formula; space group; system; method; E_vac − E_VBM [eV]; measured
4H-SiC; -; (101̄0) surface plane, hydrogen-terminated film, 10.7 Å thick; RPBE; 4.95; -
Y2ScInN4; R-3m; (11-20) surface, 6.7 Å film; DFT (PBEsol); 3.31; -
rhombohedral Al₂AsSb; R3m, #160; (112̄0) surface plane, 8.4 Å slab; optB88-vdW; 5.31; -
tetragonal LuLi₂Cl₅; I4/m, #87; (100) surface plane, 8.1 Å slab; HSE06@PBE; 8.53; -
alpha-CaF₂; -; (111) surface plane, 12.6 Å slab; HSE06@PBE; 9.86; CaF2 (Fm-3m): ionisation energy = 11.96 eV (printed as work function, Fermi energy plus half the gap)
1T-SnSe₂; -; 2D slab, 2 monolayers; HSE06@PBE; 6.37; -
SiO₂; -; film with its surfaces parallel to the (0001) planes, thickness ≈ 13 Å; DFT (PBEsol); 8.38; -
wurtzite LiCl; -; (112̄0) surface plane, 9.8 Å slab; PBE+D3(BJ); 7.56; -
gamma-SnF₂; P4₁2₁2, #92; (001) surface plane, 12.4 Å slab; hybrid DFT (HSE06); 6.29; -
InAs; -; film with its surfaces parallel to the (110) planes, ~9 Å thick, outermost As replaced by N; PBE0@PBE; 5.58; -
α-quartz GeO2; P3221; (0001) surface, 5.7 Å film; DFT-LDA; 8.52; -
2H ε-GaSe; -; 2D slab, 3 monolayers; HSE06@PBE; 5.65; GaSe (P-6m2): ionisation energy = 5.4 eV (ultraviolet photoemission in ultrahigh vacuum)
monoclinic PtSSe; C2/m, #12; 2D slab, 2 monolayers; rev-vdW-DF2; 5.47; -
1T-SnS₂; -; 2D slab, 2 monolayers; HSE06@PBE; 7.28; SnS2 (P-3m1): ionisation energy = 6.44 eV (single crystal, 300 K, slight surface contamination, possible band bending, XPS)
cassiterite (SnO₂); -; (001) surface plane, 6.4 Å slab; PBE+D3; 6.95; SnO2 (rutile, P42/mnm): ionisation energy = 8.5 eV
trigonal ZnCdBeSe₃; P3m1, #156; (112̄0) surface plane, 5.9 Å slab; HSE06@PBE; 6.41; -